DFT results

At the vdW-DF-C09 level, SiGe (Cm) (-3% biaxial strain parallel to (010), zero out-of-plane strain) shows a computed band gap of 0.2 eV. Measurements on Si0.5Ge0.5 (alloy, amorphous) find an optical gap of 1.45 eV (film, hydrogenated a-Si,Ge:H, about 50 at.% Ge, glow discharge, Tauc plot).
According to SevenNet-0 (machine-learned potential), Sr2InNbO6 (Amm2) has a volume of 15 Å³/atom. When Sr2InNbO6 (P21/c) is measured, the volume is 13.36 Å³/atom (diffraction).
According to PBEsol, Ga2PAs (Cmm2) (ε_[100] = -3%, uniaxial) has a hole mass (harmonic mean over directions) of 0.148 m_e, an energy relative to the unstrained cell of 8.170 meV/atom and a uniaxial stress, positive in tension of -4.040 GPa.
At the MACE-MPA-0 (machine-learned potential) level, Ti2W2C3N (Fmm2) shows a bulk modulus of 331 GPa.
At the PBEsol level, HfSiC2 (R3m) (+1.5% biaxial strain in the (0001) plane) shows a lattice constant a of 3.332 Å, a lattice constant c of 66.06 Å, a density of 7.236 g/cm³, a mean distance to the nearest neighbour of 1.979 Å, a shortest distance from Hf to its first shell of neighbours of 2.091 Å and a longest distance from Hf to its first shell of neighbours of 2.208 Å.
According to GFN1-xTB (tight binding), rutile (TiO2) (biaxial ε∥ = +3%, (110) plane) has an energy relative to the unstrained cell of 17.34 meV/atom and a mean in-plane stress, positive in tension of 9.388 GPa.
According to LDA, MnCoB2 (P21/m) (remark: doubtful: it includes the strain energy of another functional's geometry) has a formation energy of -0.5 eV/atom.
According to r2SCAN, Li2ClBr (P3m1) (biaxial ε∥ = +2%, (0001) plane) has a static dielectric constant of 5.
At the r2SCAN level, rhombohedral LiNbO3 (R3c) (ε_[1-100] = -3%, uniaxial) (remark: without LO-TO splitting) shows a highest zone-center phonon of 894 cm-1. When unstrained LiNbO3 (R-3) is measured, the highest zone-centre phonon is 738 cm⁻¹ (powder, Raman scattering).
According to PBE+D3(BJ), Pt2SSe3 (P3m1) (uniaxial ε_[11-20] = +2.4%, ε⊥ = 0) has an energy relative to the unstrained cell of 6.571 meV/atom and a uniaxial stress, positive in tension of 4.503 GPa.
At the MACE-MPA-0+D3(BJ) (machine-learned potential) level, Pb2ZrGeO6 (Pmm2) shows a volume of 14 Å³/atom.
According to PBE+U, GdPd9Ga2 (I41/amd) has a volume of 17 Å³/atom.
According to optB88-vdW, Zr2HfTaGe4 (Pmmm) (biaxial ε∥ = +1%, (010) plane) has a density of states within about 0.2 eV of the Fermi level of 0.453 states/eV per atom.
At the PBEsol level, Cs2PbSe3 (C2/m) (remark: doubtful) shows an electron effective mass of 0.33 m_e.
At the PBE level, LaNbO4 (P-4m2) shows a computed smallest direct gap of 2.001 eV. Experiment gives LaNbO4 (monoclinic fergusonite, C2/c) a band gap of 4.35 eV (powder, UV-vis diffuse reflectance).
According to LDA, tetragonal PbTiO3 (P4mm) (-1.5% biaxial strain in the (001) plane) has a volume of 12 Å³/atom. In experiments on unstrained PbTiO3 (P4mm), the volume is 12.63 Å³/atom (diffraction).
At the r2SCAN level, BaSrHf2O6 (P4/mmm) (ε_[001] = +1%, uniaxial) shows a mean transverse strain of -0.188 %.
According to rev-vdW-DF2, BaGeCl4 (P4/nmm) has a computed band gap of 2.9 eV.
At the PBE+D3(BJ) level, HfSnSe3Te (P3m1) shows a formation energy of -0.7 eV/atom.
According to LDA, InGa3AlAs5 (C2) (C2 order with 50% unlike pairs) has an electron effective mass of 0.02 m_e.
According to PBE+D3(BJ), Ti2N2ClBr (Pmm2) (biaxial ε∥ = -0.75%, (001) plane) (remark: without LO-TO splitting) has a highest zone-center phonon of 665 cm-1.
According to PET-OMat-S (machine-learned potential), Zn4S2SeTe (P3m1) (P3m1 site ordering, fraction of unlike pairs = 30%) has an energy relative to the P3m1 order with 20% unlike pairs of 0.160 meV/atom.
According to HSE06, LiFeP2O7 (P21) (in the ferromagnetic phase) has a computed band gap of 3.7 eV. As measured, LiFeP2O7 (P21) has an optical gap of 2.58 eV (single crystal, absorption edge in optical transmission).
At the PBEsol level, Ta3Re7 (P3m1) (on the lattice of Mo3Re7) (remark: doubtful: the average over energy may be far from the value at the Fermi level itself, and can even change the other way) shows a density of states within about 0.2 eV of the Fermi level of 0.965 states/eV per atom.